Simulation summary

Calculations on rhombohedral ordered Cd0.5Zn0.5SnO3 (No. 146) with MACE-MPA-0 (machine-learned potential) yield a bulk modulus of 129 GPa.
With PET-MAD-S 1.6 (machine-learned potential), we obtain for tetragonal ordered PbS0.2Te0.8 (No. 139) a bulk modulus of 40 GPa.
With DFT (PBE), we obtain for orthorhombic Al5NP4 (No. 44) a bulk modulus of 92 GPa.
With DFT (PBE), we obtain for cubic ordered Mg0.5Zn0.5Al2O4 (No. 216) a bulk modulus of 185 GPa.
With DFT (PBE), we obtain for Ni (Fm-3m) (started as Fmmm) a bulk modulus of 196 GPa. In the lab, it shows a bulk modulus of 177.3 GPa (fcc).
Calculations on CuAu-I ordered In0.5Ga0.5As with PET-MAD-S 1.6+D3(BJ) (machine-learned potential) yield a bulk modulus of 60 GPa.
Calculations on tetragonal ZrSiO (No. 129) with PET-MAD-S 1.6 (machine-learned potential) yield a bulk modulus of 166 GPa.
Calculations on cubic magnesium gallium nitride (Mg3GaN) (No. 221) with DFT (PBEsol) yield a bulk modulus of 78 GPa.
With rVV10, we obtain for TiSnS3Se (P3m1) a bulk modulus of 37 GPa.
Calculations on orthorhombic Cd4Zn2SeTe5 (No. 25) with PET-MAD-S 1.6 (machine-learned potential) yield a bulk modulus of 42 GPa.
With MACE-MPA-0 (machine-learned potential), we obtain for monoclinic CoHfSiGe (No. 6) a bulk modulus of 102 GPa.
Calculations on cubic intermetallic TiCo (No. 221) with DFT (PBEsol) (remark: not the ground state) yield a bulk modulus of 177 GPa. In the lab, it shows a bulk modulus of 154 GPa.
With PET-OMat-S (machine-learned potential), we obtain for TiTa2NbO8 (Cmm2) a bulk modulus of 230 GPa.
With DFT-LDA, we obtain for Be2C (Fm-3m) a bulk modulus of 216 GPa.
With SevenNet-l3i5 (machine-learned potential), we obtain for tetragonal strontium gallium niobium oxide (Sr2GaNbO6) (No. 123) a bulk modulus of 153 GPa.
Calculations on cubic Co (No. 225) with DFT (PBE) yield a bulk modulus of 223 GPa. Experimentally, it has a bulk modulus of 182 GPa (300 K).
Calculations on rhombohedral tantalum niobium vanadium nitride (TaNb3VN5) (No. 160) with PET-MAD-S 1.6 (machine-learned potential) yield a bulk modulus of 250 GPa.
Calculations on MgO (P42/mnm) (on the lattice of ZnO) with DFT (PBEsol) yield a bulk modulus of 115 GPa. Experimentally, unstrained MgO (magnesiowustite) has a bulk modulus of 160 GPa (isothermal).
Calculations on Ag3In5Sn3Sb (Amm2) with PET-OMat-S (machine-learned potential) (remark: doubtful: it relaxed to a cell whose proportions differ from the given one's by over 8%) yield a bulk modulus of 37 GPa.
With GFN1-xTB (tight binding), we obtain for rhombohedral ordered Sn0.2Si0.3Ge0.5 (No. 160) a bulk modulus of 68 GPa.
Calculations on MgRe4O8 (R-3m) with SevenNet-l3i5 (machine-learned potential) (remark: doubtful: it relaxed to a cell whose proportions differ from the given one's by over 8%) yield a bulk modulus of 160 GPa.
With SevenNet-0 (machine-learned potential), we obtain for hexagonal Ba2Ag2PBi (No. 187) a bulk modulus of 39 GPa.
With PET-MAD-S 1.6 (machine-learned potential), we obtain for orthorhombic ordered YSc0.5In0.5N2 (No. 47) a bulk modulus of 171 GPa.
With DFT (PBE), we obtain for monoclinic ordered CuIn0.5Al0.5O2 (No. 12) a bulk modulus of 139 GPa.
Calculations on orthorhombic tantalum niobium phosphide (TaNb2P3) (No. 38) with SevenNet-l3i5 (machine-learned potential) yield a bulk modulus of 192 GPa.
With MACE-MPA-0 (machine-learned potential), we obtain for zinc-blende AlAs (No. 216) a bulk modulus of 86 GPa. In the lab, it shows a bulk modulus of 77 GPa (zincblende).
With PET-OMat-S (machine-learned potential), we obtain for YSc2N3 (C2/m) a bulk modulus of 175 GPa.
Calculations on dhcp Pd (started as P63/mmc) with DFT (PBE) yield a bulk modulus of 168 GPa. In experiments on Pd (fcc, Fm-3m), the bulk modulus is 187 GPa (298 K, annealed).
With MACE-MPA-0 (machine-learned potential), we obtain for orthorhombic Al2GaBN4 (No. 25) a bulk modulus of 213 GPa.
With SevenNet-0 (machine-learned potential), we obtain for κ-AlCo3C a bulk modulus of 226 GPa.
With DFT (PBE), we obtain for orthorhombic ordered Na0.75Rb0.25F (No. 65) a bulk modulus of 37 GPa.
Calculations on monoclinic cadmium mercury zinc selenide (CdHg4ZnSe6) (No. 8) (on the lattice of CdHg4ZnS6) with Stillinger-Weber (force field) yield a bulk modulus of 76 GPa.